Task: estimate the DFT (r2SCAN) result for SrBa$_{2}$O$_{3}$ in P$\bar{3}$m1.
Answer: energy of formation -2.81 eV/atom

Task: estimate the DFT (r2SCAN) result for rock-salt HfN in Fm-3m.
Answer: energy of formation -1.88 eV/atom
Experiment gives it a formation enthalpy of -374 kJ/mol (298 K).

Q: What does DFT (r2SCAN) give for GaAuCa in Pnma?
A: The energy of formation is -0.77 eV/atom.

Q: What does DFT (r2SCAN) give for L10 AgAu in P4/mmm?
A: The energy of formation is -0.08 eV/atom.
Measurements on Ag0.5Au0.5 (alloy, Fm-3m) find a formation enthalpy of -0.0412 eV/atom (solid solution).

Q: What does DFT (r2SCAN) give for MnNi3Ge2 in P21/m?
A: The energy of formation is -0.27 eV/atom.

Q: What does DFT (r2SCAN) give for L10 AuCu in P4/mmm?
A: The energy of formation is -0.06 eV/atom.
When it is measured, the formation enthalpy is -18 kJ/mol (at 320 K, by liquid tin solution calorimetry).

Q: What does DFT (r2SCAN) give for KBiF4 in P4/mmm?
A: The energy of formation is -2.77 eV/atom.

Q: What does DFT (r2SCAN) give for Mg2ZnAs2 in P3m1?
A: The energy of formation is -0.60 eV/atom.

Q: What does DFT (r2SCAN) give for Nb$_{7}$B$_{6}$C$_{3}$ in Cmmm?
A: The energy of formation is -0.77 eV/atom.

Task: estimate the DFT (r2SCAN) result for GaCo$_{6}$Mn$_{5}$ in Cmmm.
Answer: energy of formation -0.15 eV/atom

Task: estimate the r2SCAN+rVV10 result for Sc$_{4}$SbTe$_{4}$ in C2/m.
Answer: energy of formation -1.38 eV/atom

Q: What does r2SCAN+rVV10 give for rock-salt yttrium bismuthide?
A: The energy of formation is -1.14 eV/atom.
Experiment gives YBi (Fm-3m) a formation enthalpy of -0.954 eV/atom (NaCl type).

Q: What does r2SCAN+rVV10 give for barium phosphide in Pnma (no spin)?
A: The energy of formation is -1.24 eV/atom.
When Ba3P2 (phase not stated) is measured, the formation enthalpy is -118 kcal/mol (298 K).

Q: What does DFT (r2SCAN) give for GaNb$_{3}$C in Pm$\bar{3}$m?
A: The energy of formation is -0.20 eV/atom.

Task: estimate the DFT (r2SCAN) result for Zn2Sn2AsP3 in C2.
Answer: energy of formation -0.27 eV/atom

Task: estimate the r2SCAN+rVV10 result for Sr4Bi2O in I4mm.
Answer: energy of formation -1.74 eV/atom

Q: What does DFT (r2SCAN) give for AlFe$_{7}$ in I4/mmm?
A: The energy of formation is -0.10 eV/atom.

Q: What does DFT (r2SCAN) give for Cs2Mg3H8 in C2/m?
A: The energy of formation is -0.29 eV/atom.

Q: What does DFT (r2SCAN) give for MgZrO3 in R-3?
A: The energy of formation is -3.36 eV/atom.

Q: What does DFT (r2SCAN) give for strontium trisulfide in P$\bar{4}$2$_{1}$m?
A: The energy of formation is -1.19 eV/atom.

Q: What does DFT (r2SCAN) give for SnTi$_{3}$ in Pm$\bar{3}$m?
A: The energy of formation is -0.30 eV/atom.

Task: estimate the DFT (r2SCAN) result for AlB2-type zirconium diboride.
Answer: energy of formation -1.06 eV/atom
Measurements on it find a formation enthalpy of -78 kcal/mol (hexagonal).

Task: estimate the DFT (r2SCAN) result for Ga$_{2}$Ti$_{6}$H in P$\bar{3}$m1.
Answer: energy of formation -0.39 eV/atom

Q: What does DFT (r2SCAN) give for AlZnAu in Fddd?
A: The energy of formation is -0.31 eV/atom.